DFT results

ε-Ag₃Sn(100) slab, 9.5 Å film
functional: DFT (PBEsol)
work function: 4.5 eV

GeSi2C2Sn (P3m1), (11-20) surface, 5.3 Å film
functional: PET-OMat-S (machine-learned potential)
surface energy: 0.9 J/m2

rhombohedral Ga₄AlAs₅ (R3m, no. 160), neutral Ga monovacancy (site 4 of 4), 40-atom cell, from the pure elements
functional: DFT (PBEsol)
remark: doubtful
formation energy: 3.2 eV

tetragonal Fe₂CuNi(110) slab (P4/mmm, no. 123), 7.1 Å film
functional: vdW-DF-cx
work function: 4.6 eV

Ge3Si5 (Amm2)
functional: DFT (r2SCAN)
lattice constant a: 3.905 Å
lattice constant b: 7.804 Å
lattice constant c: 11.02 Å

trigonal BeZn₂S₃ (P3m1, no. 156)
functional: r²SCANh
theoretical widest gap near the Fermi level: 4.035 eV
theoretical gap between filled and empty levels: 4.035 eV

Co, (001) film, about 10 Å thick, with Ir for the outermost Co
functional: rVV10
remark: doubtful
density of states within about 0.2 eV of the Fermi level: 1.447 states/eV per atom
spin polarisation near the Fermi level: -34.23 %
largest spin moment on one atom: 1.611 μB

rhombohedral MgZnSe₂(11-20) slab (R3m, no. 160), 8.2 Å film
functional: PBE+D2
ionization potential: 6.0 eV

D022 titanium trialuminide(100) slab, 7.7 Å film
functional: DFT (PBE)
mean distance to the nearest neighbour: 2.721 Å
distance between the film's outermost nuclei: 5.864 Å
shortest distance between two atoms: 2.706 Å

monoclinic Ge₂SeTe(010) slab (Cm, no. 8), 4.0 Å film
functional: CHGNet 0.3.0 (machine-learned potential)
surface energy: 0.1 J/m2

orthorhombic diindium trioxide (Pbcn, no. 60), Ga-on-In substitution, 12.5% Ga
functional: r²SCAN+D3(BJ)
theoretical widest gap near the Fermi level: 1.690 eV
theoretical gap between filled and empty levels: 1.690 eV
measured: undoped In2O3 (Ia-3): band gap 2.6 eV

rhombohedral dibismuth triselenide (R-3m, no. 166)
functional: r²SCAN+D3(BJ)
volume: 29 Å³/atom
measured: volume 28.38 Å³/atom (diffraction)

tetragonal NbGeSb (P4/nmm, no. 129)
functional: PW91
theoretical band gap: 0.0 eV

AgCuAl (C2/m), (100) surface, 13.1 Å film
functional: DFT (PBEsol)
surface energy: 1.3 J/m2

Ti4Ta2HfVSi8 (Cmmm)
functional: vdW-DF
formation energy: -0.3 eV/atom

Zr2AlN (P63/mmc), O substituting for N, 1 in 8
functional: DFT (LDA)
remark: doubtful: it includes the strain energy of another functional's geometry
substitution energy: -1.0 eV

orthorhombic InGaN₂ (Pmc2₁, no. 26)
functional: DFT (PBEsol)
lattice constant a: 3.336 Å
lattice constant b: 5.836 Å
lattice constant c: 5.443 Å
density: 6.662 g/cm³
mean distance to the nearest neighbour: 1.997 Å
shortest distance between two atoms: 1.942 Å

Hf2ZrS6 (C2/m), sheet, 2 layers
functional: HSE06@PBE
theoretical band gap: 2.0 eV

orthorhombic Ba₂Sn(010) slab (Pnma, no. 62), 11.1 Å film
functional: PBE+D3(BJ)
electron affinity: 2.2 eV

wurtzite boron nitride, O-on-N substitution, 1 in 18
functional: r²SCAN+D4
remark: doubtful: it includes the strain energy of another functional's geometry
substitution energy: 3.5 eV

rhombohedral Ge₂C₃ (R3m, no. 160), two-dimensional structure, 1 layer
functional: DFT (LDA)
theoretical band gap: 0.0 eV

monoclinic TaNbO₅ (P2₁/m, no. 11)
functional: HSEsol
theoretical widest gap near the Fermi level: 3.605 eV
theoretical gap between filled and empty levels: 3.605 eV

monoclinic PdSeS (P2₁/c, no. 14)
functional: MACE-MPA-0 (machine-learned potential)
remark: doubtful: it relaxed to a cell whose proportions differ from the given one's by over 8%
formation energy: -0.3 eV/atom

epsilon-tungsten hemicarbide, neutral interstitial B, 27-atom cell, W-rich
functional: PET-MAD-S 1.6 (machine-learned potential)
formation energy: 0.9 eV

Ag (Fm-3m), (001) surface, 10.4 Å film
functional: DFT (LDA)
theoretical band gap: 0.0 eV
measured: bulk Ag (Fm-3m): band gap 0 eV (a metal, no gap)

tetragonal tin(II) oxide, two-dimensional structure, 3 layers
functional: vdW-DF-cx
cleavage energy: 0.6 J/m2

gallium sesquiselenide, (010)-oriented slab, about 12 Å thick
functional: DFT (PBE)
lattice constant a: 6.774 Å
lattice constant b: 6.810 Å
mean distance to the nearest neighbour: 2.401 Å
height between the outermost atoms: 10.35 Å

orthorhombic tin difluoride(001) slab, 8.2 Å film
functional: DFT (PBEsol)
mean distance to the nearest neighbour: 2.074 Å
distance between the film's outermost nuclei: 6.903 Å
shortest distance between two atoms: 2.071 Å

Pb2SSe (R-3m), Bi substituting for S, 1 in 7
functional: DFT (PBE)
remark: doubtful: it includes the strain energy of another functional's geometry
substitution energy: 2.3 eV

rhombohedral Al₂B₃As₅(11-20) slab (R3m, no. 160), 7.2 Å film
functional: PBE+D3(BJ)
electron affinity: 4.3 eV

alpha-cristobalite SiO2 (P41212), (001) surface, 8.8 Å film
functional: DFT (PBE)
electron affinity: 4.6 eV
measured: SiO2 (amorphous): electron affinity 0.9 eV (300 K, approximate)

LiAlO2 (P41212), (001) surface, 6.3 Å film
functional: DFT (PBE)
ionization potential: 6.3 eV